First-principles data

Within r2SCAN with HSE06 band edges, an yttrium vacancy in X1-yttrium orthosilicate (on the 4e position, fractional coordinates 0.03, 0.13, 0.23) is found to have an emission width at 300 K (electron capture at charge -2) of 0.73 eV.
Nitrogen incorporated on the oxygen sublattice in C10H12La2O16 in #14 (on the 4e position, fractional coordinates 0.03, 0.7, 0.1) was studied in HSE06 hybrid DFT, where its transition level above valence band (+1/0) equals 2.42 eV, its transition level below conduction band (+1/0) equals 3.12 eV, its transition level above valence band (0/-1) equals 3.35 eV and its transition level below conduction band (0/-1) equals 2.18 eV.
The (100) surface of CaNbO4 in P-1 (ending in O over O and Ca, from the bulk band edges) was studied in r2SCAN meta-GGA, where its ionization potential equals 7.04 eV.
Ba2SrAs4 (101) in #43 (top layer As, then As and 2 Ba, from the bulk band edges) was studied in r2SCAN+rVV10, where its ionization potential equals 3.46 eV.
Within r2SCAN meta-GGA, a random mixed crystal of W1−xVx (x = 0.75) in #229 is found to have a volume of 13.9 Å³ per atom.
Within r2SCAN meta-GGA, ZrMnSi2 (011) in #71 (top layer Zr, then Mn2Si4) is found to have a work function of 3.47 eV.
Within PBE0, yttrium incorporated on the hafnium sublattice complexed with silicon incorporated on the hafnium sublattice in o-hafnium oxide in #29 is found to have a transition level above valence band (0/-1) of 1.43 eV and a transition level above valence band (-1/-3) of 5.62 eV.
Within r2SCAN+rVV10, a neutral tellurium vacancy in Sr4Te3S in #13 (Wyckoff position 2f at (0.5, 0.87, 0.25), in the Te-rich limit) is found to have a unrelaxed formation energy of 4.62 eV and a change of net moment of 0.0 μB.
Titanium incorporated on the indium sublattice complexed with gallium incorporated on the indium sublattice in bixbyite indium oxide in #206 was studied in r2SCAN meta-GGA, where its binding energy (positive if they attract) (Ga_In(0) + Ti_In(+1) → Ga_In–Ti_In(+1)) equals -0.01 eV.
Magnesium incorporated on the aluminum sublattice complexed with carbon incorporated on the aluminum sublattice in alpha-alumina in #167 was studied in PBE0, where its transition level above valence band (+3/+2) equals 0.45 eV, its transition level above valence band (+2/+1) equals 0.95 eV, its transition level above valence band (+1/0) equals 1.36 eV, its transition level above valence band (0/-1) equals 5.59 eV and its transition level above valence band (-1/-2) equals 5.85 eV.
rock-salt barium selenide (210) (top layer BaSe, then BaSe) was studied in r2SCAN+rVV10, where its surface energy equals 0.64 J/m².
Within r2SCAN meta-GGA, Ga2GeO4 in Ama2 is found to have an energy above hull of 124 meV/atom, a cohesive energy of 4.75 eV/atom and a density of 4.46 g/cm³.
Within r2SCAN meta-GGA, copper indium sulfide in #33 is found to have an energy above hull of 0.0 meV/atom, a cohesive energy of 3.69 eV/atom and a density of 4.74 g/cm³. Experiment gives CuInS2 (chalcopyrite, I-42d) a density of 4.71 g/cm³.
Within r2SCAN+rVV10, CuC6O4N8H4 in P-1 is found to have an exfoliation energy of 29.9 meV/Å², an exfoliation energy of 54 meV/atom, a layer ionisation energy of 7.47 eV, a layer electron affinity of 5.92 eV and a layer thickness between outermost nuclei of 5.94 Å.
BaAs2 in #7 was studied in r2SCAN+rVV10, where its volume equals 29.4 Å³ per atom. In experiments on BaAs2 (Pc), the volume is 28.99 Å³/atom (diffraction).
Tantalum incorporated on the hafnium sublattice complexed with strontium incorporated on the hafnium sublattice in HZO in #7 (ordered mixed crystal) was studied in HSE06 hybrid DFT (remark: the host may rearrange around Sr_Hf–Ta_Hf(+2)), where its net spin moment (charge +2) equals 1 μB.
Magnesium on the aluminum site in normal spinel magnesium aluminate was studied in r2SCAN with HSE06 band edges (remark: further charges may be stable), where its unpaired electrons (charge 0) equals 1 and its unpaired electrons (charge -1) equals 0.00.
Within r2SCAN meta-GGA, La2MoO6 (101) in #121 (top layer La, then O) is found to have an outer atoms move out from slab middle (La) of -0.46 Å.
Within r2SCAN meta-GGA, an oxygen vacancy complexed with lithium incorporated on the beryllium sublattice in wurtzite beryllium oxide is found to have a transition level above valence band (+1/0) of 3.71 eV and a transition level above valence band (0/-1) of 4.23 eV.
Within DD-RSH-CAM, Ba on C's site in 4H-SiC in P63mc (site 2b at 1/3 2/3 0.44) (remark: further charges may be stable) is found to have an emission width at 300 K (hole capture at charge +1) of 0.30 eV.
Within HSE06 hybrid DFT, lithium incorporated on the mercury sublattice in Cu6Hg3As4S12 in #146 is found to have a transition level above valence band (0/-1) of 0.04 eV and a transition level below conduction band (0/-1) of 1.21 eV.
Within r2SCAN meta-GGA, a neutral N vacancy in AlZr3N2 in P63/mmc (N-rich) is found to have a formation energy of 3.95 eV.
Bromine incorporated on the selenium sublattice in wurtzite cadmium selenide (growth conditions most conducive to defect formation) was studied in r2SCAN+rVV10 with HSE06 band edges, where its formation energy with Fermi level at valence band top (charge +1) equals -1.01 eV and its formation energy with Fermi level at valence band top (charge 0) equals 0.56 eV.
Within r2SCAN+rVV10, InGa2PaBr8 in #10 is found to have a volume of 36.5 Å³ per atom.
Boron incorporated on the silicon sublattice in Sr2GaSiP in #11 was studied in r2SCAN+rVV10 with HSE06 band edges, where its transition level above valence band (0/-1) equals 0.33 eV and its transition level below conduction band (0/-1) equals 0.11 eV.
Within r2SCAN+rVV10, ethylenediammonium tetrachlorocadmate (100) in #14 (top layer H, then 2 H, from the bulk band edges) is found to have an ionization potential of 6.37 eV.
barium bismuthate (210) in #221 (top layer BiO2, then BaO) was studied in r2SCAN meta-GGA, where its work function equals 4.33 eV.
A bromine vacancy in cesium bismuth bromide in #164 (6i position, fractional coordinates 0.16, 0.84, 0.66) was studied in r2SCAN+rVV10 with HSE06 band edges, where its emission width at 300 K (hole capture at charge 0) equals 0.51 eV.
Zr on In's site in MgIn2SnAs4 in I-42m (in the growth that favours it most) was studied in r2SCAN+rVV10 with HSE06 band edges, where its formation energy with Fermi level in mid gap equals 1.47 eV.
Germanium incorporated on the phosphorus sublattice in HgPbP14 in #62 (4c site (0.09, 0.25, 0.39), most favorable growth conditions for this defect) was studied in r2SCAN with HSE06 band edges (remark: further charges may be stable), where its formation energy with Fermi level at valence band top (charge 0) equals 0.89 eV and its formation energy with Fermi level at valence band top (charge -1) equals 1.62 eV.
Within r2SCAN+rVV10 with HSE06 band edges, thulium incorporated on the molybdenum sublattice in 3R-molybdenum ditelluride in #160 (remark: further charges may be stable) is found to have a unpaired electrons outside 4f shells (charge 0) of 3 and a unpaired electrons outside 4f shells (charge -1) of 2.
CdInSbTe in #160 was studied in r2SCAN+rVV10, where its nearest neighbours (Cd–Sb) equals 2.79 Å, its nearest neighbours (In–Sb) equals 2.81 Å and its nearest neighbours (Cd–Te) equals 2.85 Å.